* Ta₃VO₁₀ [#6]: vdW-DF-cx directional harmonic mean hole mass ⟨1/m_h*⟩⁻¹ 2.481 m_0
* thortveitite-type indium pyrosilicate, (100) in-plane biaxial strain of +0.75%: PBE+D3(BJ) (remark: doubtful) directional harmonic mean hole mass ⟨1/m_h*⟩⁻¹ 2.081 m_0
* HfTiZr₂O₈ [#121]: DFT (PBE) directional harmonic mean hole mass ⟨1/m_h*⟩⁻¹ 1.679 m_0
* GeSi₇C₈ [#160], uniaxial strain ∥ [0001]: -3%: GFN1-xTB (tight binding) directional harmonic mean hole mass ⟨1/m_h*⟩⁻¹ 0.780 m_0
* SnSiO₄ [#9], uniaxial strain ∥ [010]: -1.2%: r2SCAN meta-GGA (remark: doubtful) directional harmonic mean hole mass ⟨1/m_h*⟩⁻¹ 3.911 m_0
* Mo3WS8 [Pmm2], -1.6% biaxial strain in the (010) plane: rev-vdW-DF2 directional harmonic mean hole mass ⟨1/m_h*⟩⁻¹ 0.761 m_0
* Al₂SiO₅ [#62], lattice parameters set to Ga₂SiO₅ values: rSCAN directional harmonic mean hole mass ⟨1/m_h*⟩⁻¹ 2.696 m_0
* Al₂PAs [#160], (0001) in-plane biaxial strain of -2%: DFT-LDA directional harmonic mean hole mass ⟨1/m_h*⟩⁻¹ 0.301 m_0
* MgZnO₂ [#156], (0001) in-plane biaxial strain of +3%: DFT (PBE) directional harmonic mean hole mass ⟨1/m_h*⟩⁻¹ 1.047 m_0, energy relative to the unstrained structure 15.68 meV per atom, average in-plane stress (tensile positive) 6.629 GPa
* In₃ScAl₂N₆ [#157], uniaxial ε_[112̄0] = -2.4%, ε_⊥ = 0: AM05 directional harmonic mean hole mass ⟨1/m_h*⟩⁻¹ 0.523 m_0, energy relative to the unstrained structure 5.806 meV per atom, stress along the uniaxial loading direction (positive for tension) -5.788 GPa
* Zn₂PI [#156]: DFT-LDA directional harmonic mean hole mass ⟨1/m_h*⟩⁻¹ 0.247 m_0, isotropic shear modulus μ (Hill approximation) 17.04 GPa, VRH Young's modulus 45.12 GPa, elastic stiffness constant C11 102.1 GPa, elastic stiffness constant C12 45.96 GPa
* Ge3Si5 [Cm], +1.5% uniaxial strain along [100], other dimensions held: DFT (PBEsol) directional harmonic mean hole mass ⟨1/m_h*⟩⁻¹ 0.141 m_0, energy relative to the unstrained structure 2.536 meV per atom, stress along the uniaxial loading direction (positive for tension) 2.555 GPa
* PbCdI₄ [#166]: PBE+D3(BJ) directional harmonic mean hole mass ⟨1/m_h*⟩⁻¹ 0.914 m_0, isotropic shear modulus μ (Hill approximation) 7.21 GPa, VRH Young's modulus 18.72 GPa, elastic stiffness constant C11 30.68 GPa, elastic stiffness constant C12 13.48 GPa
* Sc₄InN₅ [#71], uniaxial strain ∥ [001]: -1.2%: r2SCAN meta-GGA directional harmonic mean hole mass ⟨1/m_h*⟩⁻¹ 0.513 m_0, energy relative to the unstrained structure 2.075 meV per atom, stress along the uniaxial loading direction (positive for tension) -4.468 GPa
* Cs₃ZnBr₅ [#140], (001) in-plane biaxial strain of -3%: DFT (PBEsol) (remark: doubtful) directional harmonic mean hole mass ⟨1/m_h*⟩⁻¹ 1.589 m_0
* yttrium orthotantalate [#115]: DFT (PBE) directional harmonic mean hole mass ⟨1/m_h*⟩⁻¹ 1.494 m_0
* scandium orthoniobate [#115], lattice parameters set to YNbO₄ values: mBJ (remark: doubtful) directional harmonic mean hole mass ⟨1/m_h*⟩⁻¹ 2.117 m_0
* phenacite-type trigermanium tetranitride, uniaxial strain ∥ [0001]: +3%: DFT (PBEsol) directional harmonic mean hole mass ⟨1/m_h*⟩⁻¹ 1.341 m_0, energy relative to the unstrained structure 11.71 meV per atom, stress along the uniaxial loading direction (positive for tension) 10.09 GPa
* BaPbZr₂O₆ [#25]: DFT-LDA (remark: doubtful) directional harmonic mean hole mass ⟨1/m_h*⟩⁻¹ 1.677 m_0
* vanadium(V) oxide arsenate [#2], (001) in-plane biaxial strain of +1%: vdW-DF2 (remark: doubtful) directional harmonic mean hole mass ⟨1/m_h*⟩⁻¹ 6.401 m_0
* wurtzite indium monophosphide [#186], ε_biax = -3% in the (112̄0) plane, all other strains zero: mBJ directional harmonic mean hole mass ⟨1/m_h*⟩⁻¹ 0.335 m_0; vs experiment: InP (P63mc): hole mass 0.81 m_e (nanostructure, along c, magneto-photoluminescence up to 29 T)
* GeSiO₄ [#9], (100) in-plane biaxial strain of +1%: BLYP (remark: doubtful) directional harmonic mean hole mass ⟨1/m_h*⟩⁻¹ 8.227 m_0
* PbGeO₂ [#8]: DFT-LDA (remark: doubtful) directional harmonic mean hole mass ⟨1/m_h*⟩⁻¹ 2.114 m_0
* Hf₂ZrGeSi₂N₈ [#5], uniaxial strain ∥ [010]: +2%: DFT (PBEsol) (remark: doubtful) directional harmonic mean hole mass ⟨1/m_h*⟩⁻¹ 1.901 m_0
* MoSeTe [R3m]: r2SCAN+rVV10 directional harmonic mean hole mass ⟨1/m_h*⟩⁻¹ 1.075 m_0
* WMoS₄ [#6]: rev-vdW-DF2 directional harmonic mean hole mass ⟨1/m_h*⟩⁻¹ 0.719 m_0
* Ge₅HfN₈ [#166]: DFT (PBEsol) directional harmonic mean hole mass ⟨1/m_h*⟩⁻¹ 0.385 m_0
* MgCdZnO₃ [#4], (001) in-plane biaxial strain of -1.5%: DFT (PBEsol) (remark: doubtful: it relaxed to a cell whose proportions differ from the given one's by over 8%) directional harmonic mean hole mass ⟨1/m_h*⟩⁻¹ 0.679 m_0, energy relative to the unstrained structure 2.635 meV per atom, average in-plane stress (tensile positive) -2.213 GPa
* SrPbZr₂O₆ [#25]: DFT (PBEsol) directional harmonic mean hole mass ⟨1/m_h*⟩⁻¹ 0.836 m_0
* InAlSb₂ [#156], uniaxial strain ∥ [112̄0]: -1%: DFT-LDA directional harmonic mean hole mass ⟨1/m_h*⟩⁻¹ 0.103 m_0, energy relative to the unstrained structure 0.714 meV per atom, stress along the uniaxial loading direction (positive for tension) -0.745 GPa
* brannerite-type CdV2O6 [C2/m], +3% biaxial strain in the (010) plane: r2SCAN+rVV10 directional harmonic mean hole mass ⟨1/m_h*⟩⁻¹ 1.291 m_0
* LaAlTa2S8 [C2]: DFT (PBE) directional harmonic mean hole mass ⟨1/m_h*⟩⁻¹ 0.524 m_0